{"compound": "In2BiO5", "space_group": "C2/c, no. 15", "system": "chlorine substituting for oxygen (Cl_{O}) (next to 2 Bi and 2 In), 1 in every 20 substituted", "method": "DFT-r2SCAN", "lattice constant a [Å]": 10.88, "lattice constant b [Å]": 5.840, "lattice constant c [Å]": 7.944, "mean distance from the doped site to its 4 nearest neighbours [Å]": 2.683, "change in volume per atom [%]": 4.066}
{"compound": "Mo3WReS9Te", "space_group": "Cm", "method": "r²SCAN+D3(BJ)", "density [g/cm³]": 6.314, "mean distance to the nearest neighbour [Å]": 2.412, "lattice constant a [Å]": 18.05, "lattice constant b [Å]": 3.227, "lattice constant c [Å]": 9.729, "β of the conventional cell [°]": 94.74}
{"compound": "BaAl2Ge2", "space_group": "I4/mmm, no. 139", "method": "MACE-MPA-0 (machine-learned potential)", "remark": "doubtful: it relaxed to a cell whose proportions differ from the given one's by over 8%", "volume [Å³/atom]": 24.2, "lab value": "volume 23.56 Å³/atom (diffraction)"}
{"compound": "Sr3CaRu2O9", "space_group": "P21/c, no. 14", "system": "barium substituting for strontium (Ba_{Sr}) (site 3 of 3), 1 in every 12 substituted", "method": "MACE-MPA-0 (machine-learned potential)", "remark": "not the ground state", "substitution energy [eV]": 0.25}
{"compound": "Zn4SSe2Te", "space_group": "Amm2", "system": "Al substituting for Zn (next to 2 Se and 2 Te), 1 in 16", "method": "r²SCAN-L", "remark": "doubtful: it includes the strain energy of another functional's geometry", "substitution energy [eV]": 0.83}
{"compound": "TlCrOsO6(11-20) surface", "space_group": "P312, no. 149", "system": "10.2-Å-thick slab", "method": "DFT-HSE06", "magnetic moment [μB/atom]": 0.22}
{"compound": "ScHfPd6", "space_group": "P4/mmm, no. 123", "system": "copper substituting for palladium (Cu_{Pd}) (next to 8 Pd and 4 Sc), 1 in every 24 substituted", "method": "DFT-r2SCAN", "remark": "doubtful", "substitution energy [eV]": 0.62}
{"compound": "ScZrSnC", "space_group": "P-6m2, no. 187", "method": "PET-OMAD-S (machine-learned potential)", "volume [Å³/atom]": 17.7}
{"compound": "CsNaPH(11-20) surface", "space_group": "P3m1, no. 156", "system": "20.3-Å-thick slab", "method": "DFT-HSE06", "theoretical smallest direct gap [eV]": 1.673}
{"compound": "Au2SnBi(001) surface", "space_group": "Pmmn, no. 59", "system": "7.8-Å-thick slab", "method": "DFT-r2SCAN", "density of states within about 0.2 eV of the Fermi level [states/eV per atom]": 0.370}
{"compound": "AlB2 (aluminum diboride)", "space_group": "P6/mmm, no. 191", "system": "(10-11) surface plane, 10.2-Å-thick slab", "method": "r²SCAN+D3(BJ)-ATM", "density of states within about 0.2 eV of the Fermi level [states/eV per atom]": 0.085}
{"compound": "rutile ruthenium dioxide(100) surface", "system": "4.5-Å-thick slab", "method": "DFT (LDA)", "work function [eV]": 5.75, "lab value": "RuO2 (P42/mnm): work function 4.9 eV"}